Simulation summary

NaAuTe (P63/mmc) by optB88-vdW -> calculated band gap 0.00 eV
cubic MnFeCo6 (Fm-3m) by MEAM (force field) (remark: without LO-TO splitting) -> highest-frequency Γ mode without LO–TO splitting 304 cm-1
Au3CuSn4 (C2/m), +2% biaxial strain in the (001) plane by r²SCAN -> atomic volume 22.3 Å3/atom
trigonal GeSi3O8 (P3), +2.4% (0001) biaxial strain by rigid-ion Morse (force field) (remark: doubtful) -> E(ε) − E(0) 8.246 meV/atom, mean in-plane stress σ_∥ (positive = tensile) 3.328 GPa
rhombohedral SnHgSeTe (R3m) by optB88-vdW -> DOS within ~0.2 eV of E_F 0.437 states/eV per atom, average band velocity magnitude at E_F 6.751 10⁵ m/s
monoclinic MoW3S6Se2 (Cm) by PET-OMAD-S+D3(BJ) (machine-learned potential) -> formation energy per atom -0.93 eV atom⁻¹
ilmenite (TiFeO3), uniaxial [0001] strain of +2% by SevenNet-0 (machine-learned potential) -> atomic volume 11.0 Å3/atom; vs expt.: unstrained TiFeO3 (R-3): volume 10.53 Å³/atom (diffraction)
antiperovskite Fe3RhN (Pm-3m) by PBE (remark: doubtful) -> DOS within ~0.2 eV of E_F 0.795 states/eV per atom, DOS spin polarization near E_F -52.10 %
RuPdGe2 (P21) by PET-OMat-S (machine-learned potential) -> formation energy per atom -0.32 eV atom⁻¹
BiInSe3, sheet by PBE+D3(BJ) (remark: doubtful) -> electron affinity (EA) 4.58 eV
tetragonal AgHg2N (P4/mmm) by PBEsol -> DOS at E_F 0.383 states/eV per atom, average band velocity magnitude at E_F 6.535 10⁵ m/s, C11 66.55 GPa, C12 47.09 GPa, C13 20.91 GPa, C33 140.4 GPa
rhombohedral GeSi7C8 (R3m) by PBEsol -> harmonic average of the effective mass of holes over crystal directions 0.622 m_e
tetragonal Pb2ZrTiO6 (P4/mmm), P = 5 GPa by PBE -> a 5.690 Å, lattice parameter c 4.059 Å, calculated density 8.208 g/cm³, mean nearest-neighbor separation 2.153 Å
tetragonal Sr2NbRuO6 (I4/m) by r²SCAN -> magnetic moment per atom 0.10 Bohr magnetons per atom
tetragonal Rb2FBr (P4/mbm) by HSE06@PBE -> calculated E_g^dir 4.679 eV
orthorhombic Ti2CdSi (Pmmm) by PBEsol -> softest optical mode frequency at q = 0 (negative if unstable) 116.6 cm-1